With PET-OMAD-S (machine-learned potential), we obtain for Zn3Se2Te in P3m1 an atomic volume of 24.2 Å3/atom.

Calculations on Mg1 Pb2 Se4 Sn1 in C2/m (under 2 GPa pressure) with DFT-r2SCAN yield an atomic volume of 25.9 Å3/atom.

Calculations on Ag1 Cu3 Rh2 in P4/mmm with SevenNet-l3i5 (machine-learned potential) (remark: doubtful: it relaxed to a cell whose proportions differ from the given one's by over 8%) yield an atomic volume of 13.8 Å3/atom.

Calculations on PbMg2ZnSeTe3 in Amm2 with DFT-HSE06 yield an atomic volume of 26.9 Å3/atom.

With OFR2, we obtain for ZrNi5As in P4/mmm an atomic volume of 12.9 Å3/atom.

With DFT-PBEsol, we obtain for Cu2 Hg1 S1 Se1 Si1 Te2 in Cm an atomic volume of 23.8 Å3/atom.

With r2SCAN+D3(BJ), we obtain for ordered GaTe0.25S0.75 in P3m1 (under biaxial strain of -0.75% in the (0001) plane) an atomic volume of 23.4 Å3/atom.

Calculations on TaPbP in P4/nmm with DFT-PBEsol yield an atomic volume of 19.8 Å3/atom.

With DFT-PBEsol, we obtain for Ba1 Cu1 Sn1 in P-6m2 an atomic volume of 28.9 Å3/atom.

Calculations on Rh1 Ru1 in Pm-3m with MACE-MPA-0 (machine-learned potential) yield an atomic volume of 14.6 Å3/atom.

Calculations on InGaPSb in R3m with r2SCAN+D3(BJ) yield an atomic volume of 27.0 Å3/atom.

With SevenNet-0 (machine-learned potential), we obtain for O6 Pb1 Sn2 Sr1 in R3 an atomic volume of 15.6 Å3/atom.

Calculations on Mo1 P3 Si1 Ta3 in Amm2 with DFT-PBEsol yield an atomic volume of 15.3 Å3/atom.

With r2SCAN+rVV10, we obtain for Al6 Ga1 Sb7 in I-4m2 an atomic volume of 29.1 Å3/atom.

Calculations on Cl6 Lu1 Rb3 in R-3 with optPBE-vdW yield an atomic volume of 34.5 Å3/atom.

With DFT (LDA), we obtain for Mg5 Sn2 Ti1 in C222 an atomic volume of 20.2 Å3/atom.

With PET-MAD-S 1.6 (machine-learned potential), we obtain for Mo1 N3 Ti2 Zr6 in C2/m (uniaxial strain ∥ [010]: -3%) an atomic volume of 16.6 Å3/atom.

With DFT-r2SCAN, we obtain for I1 La1 Na2 O6 in R-3 (under biaxial strain of -1% in the (11-20) plane) an atomic volume of 13.7 Å3/atom.

Calculations on La1 S4 Tl2 Y1 in P2/m (under biaxial strain of +0.8% in the (001) plane) with MACE-MPA-0 (machine-learned potential) yield an atomic volume of 28.6 Å3/atom.

With DFT-r2SCAN, we obtain for Hg4S3Se in Pmn21 an atomic volume of 26.9 Å3/atom.

With DFT-PBEsol, we obtain for Ge1 Rh3 Sc2 in R-3m an atomic volume of 15.9 Å3/atom.

With MACE-MPA-0 (machine-learned potential), we obtain for CrB-type NiB (uniaxial strain ∥ [010]: -3%) an atomic volume of 7.9 Å3/atom. Measurements on unstrained NiB (Cmcm) find a volume of 8.02 Å³/atom (diffraction).

With DFT (LDA), we obtain for Ir1 Mo2 Rh1 in Pmmm an atomic volume of 14.2 Å3/atom.

With SevenNet-l3i5 (machine-learned potential), we obtain for As1 Cs2 F6 K1 in Fm-3m an atomic volume of 20.9 Å3/atom.

With DFT-HSE06, we obtain for As6 Ga7 P1 in I-4m2 an atomic volume of 22.6 Å3/atom.

With DFT-PBEsol, we obtain for Co2 Mn1 Ta2 V1 in C2/m an atomic volume of 12.9 Å3/atom.

Calculations on ordered In0.6Al0.4N in I-4m2 with MACE-MPA-0 (machine-learned potential) yield an atomic volume of 13.6 Å3/atom.

Calculations on ordered Na0.5Li0.5O in P-6m2 with MACE-MPA-0 (machine-learned potential) yield an atomic volume of 12.0 Å3/atom.

Calculations on Al1 Fe2 Si2 in P-3m1 with MACE-MPA-0 (machine-learned potential) yield an atomic volume of 12.6 Å3/atom.

Calculations on ordered Ga0.8Al0.2Sb in I-4 with PET-OMAD-S (machine-learned potential) yield an atomic volume of 28.6 Å3/atom.

With DFT-PBEsol, we obtain for Al1 F5 Sn1 in Immm an atomic volume of 14.9 Å3/atom.

Calculations on Cr1 Hf2 Mn3 in R-3m with MACE-MPA-0 (machine-learned potential) yield an atomic volume of 14.6 Å3/atom.